Computed values

- PdPbBr6 (space group R-3, no. 148): HSE06 calculated band gap 1.20 eV
- otavite (cadmium(II) carbonate): r2SCANh calculated band gap 4.46 eV
- CoRbCl4 (space group C2/c, no. 15): r2SCAN+U+rVV10 calculated band gap 0.22 eV
- AuCsO2 (space group C2/c, no. 15): r²SCAN calculated band gap 2.04 eV
- Li4Ca3Si2N6 (space group P-1): HSE06 calculated band gap 4.00 eV
- TcSr3N3 (space group P63/m, no. 176): PBEsol calculated band gap 0.00 eV
- BeV2B (space group Amm2, no. 38): r²SCAN calculated band gap 0.00 eV
- Cs2(OH)2·H2O (space group Pmm2, no. 25): r2SCAN+rVV10 calculated band gap 3.86 eV
- K3AcBr6 (space group P-6m2): r2SCAN0 calculated band gap 5.68 eV
- calcium hydride iodide (space group P4/nmm, no. 129): HSE06 calculated band gap 4.34 eV
- FeK2P2O7 (space group P-421m, no. 113): r2SCAN+U calculated band gap 3.40 eV
- alpha-Zn2BaAs2: HSEsol calculated band gap 0.68 eV; vs experiment: Zn2BaAs2 (tetragonal ThCr2Si2-type (beta), I4/mmm): band gap = 0.23 eV (ceramic, four-probe dc conductivity)
- V2Rb7I5Br6 (space group C2/m, no. 12): r2SCAN+U calculated band gap 3.06 eV
- Ge2ON2 (space group Cmc21, no. 36): r2SCANh calculated band gap 4.31 eV
- gallium orthotantalate (space group Pbcn, no. 60): HSEsol calculated band gap 4.66 eV; vs experiment: GaTaO4 (P2/c): band gap = 4.61 eV (powder, diffuse reflectance)
- FeGd2C2Br (space group Amm2, no. 38): r2SCAN+rVV10 calculated band gap 0.00 eV
- AgCs (space group Pm-3m, no. 221): r2SCAN+rVV10 calculated band gap 0.00 eV
- HgSrO2 (space group P2/c, no. 13): HSE06 calculated band gap 3.97 eV
- xieite (iron(II) chromite): r2SCAN+U calculated band gap 1.65 eV; vs experiment: FeCr2O4 (Fddd): band gap = 2.5 eV (single crystal, 10 K, optical conductivity onset from reflectivity)
- Mo3B2S9 (space group P-62m, no. 189): HSE06 calculated band gap 1.44 eV
- Cs3AlBrCl5 (space group F-43m): r²SCAN calculated band gap 4.93 eV
- NbAlSe4Br4 (space group P-1, no. 2): r2SCAN+rVV10 calculated band gap 0.00 eV
- alpha-NaFeO2-type potassium bismuth disulfide: G0W0 with spin-orbit coupling calculated band gap 1.72 eV; vs experiment: band gap = 1.55 eV (powder, diffuse reflectance)
- CuCaN (space group I4/mmm, no. 139): PBE calculated band gap 0.00 eV